Computed values

| Crystal | Space group | System | Method | Remark | Result | experimental value |
|---|---|---|---|---|---|---|
| LaScBr4Cl2 | Pm | +1.5% uniaxial strain along [001], other dimensions held | DFT-PBEsol | doubtful: it relaxed to a cell whose proportions differ from the given one's by over 8% | electron band mass 1.92 mₑ | - |
| trigonal Al4As3P | P3m1 | - | GFN1-xTB (tight binding) | - | C44 24.08 GPa; ν_VRH 0.307; empirically predicted hardness H_V 4.543 GPa; v_L (polycrystal) 5.553 km/s; speed of sound (shear waves, polycrystal) 2.930 km/s; elastic Debye temperature θ_D 350.5 K | - |
| rhombohedral KPd2O3 | R-3m | - | revTPSS | doubtful: it includes the strain energy of another functional's geometry | enthalpy of formation -0.75 eV per atom | - |
| monoclinic Cs2Cu2Cl3Br3 | Cm | uniaxially strained by +0.8% along [010] | DFT (LDA) | - | max. atomic spin moment m_s 0.000 μB | - |
| tetragonal Pb2MnHgO4 | P4/mmm | - | DFT-PBE | - | V/N 18.2 Å3/atom | - |
| tetragonal Ga2Al3P5 | I-4m2 | at 3 gigapascals | DFT-HSE06 | - | calculated bandgap 2.23 eV | - |
| rhombohedral KNbO3 | R3m | -0.8% (0001) biaxial strain | DFT (LDA) | - | V/N 12.3 Å3/atom | unstrained KNbO3 (P4mm): volume = 12.98 Å³/atom (diffraction) |
| hexagonal ScMn6Sn6 | P6/mmm | - | DFT-PBE | - | enthalpy of formation -0.13 eV per atom | - |
| tetragonal TlInS2 | I4/mcm | at the lattice parameters of TlInSe2 | DFT-PBEsol | - | calculated bandgap 0.82 eV | unstrained TlInS2 (monoclinic layered, C2/c): band gap = 2.23 eV (300 K, optical measurements) |
| tetragonal SrTiO3 | P4mm | - | r2SCAN+SOC | doubtful | calculated min. direct gap 2.625 eV | SrTiO3 (cubic perovskite): smallest direct gap = 3.75 eV (298 K, Gamma-Gamma) |
| tetragonal Ta2Si | I4/mcm | +3% (100) biaxial strain | DFT-PBEsol | - | density of states within about 0.2 eV of the Fermi energy 0.534 states/eV per atom; energy relative to the unstrained structure 29.03 meV atom⁻¹; avg. in-plane stress (+ = tension) 9.684 GPa | - |
| orthorhombic AlNbO4 | Pbcn | +1.2% (001) biaxial strain | DFT-PBEsol | - | hole effective mass (harmonic mean over directions) 1.459 mₑ; energy relative to the unstrained structure 3.547 meV atom⁻¹; avg. in-plane stress (+ = tension) 4.663 GPa | - |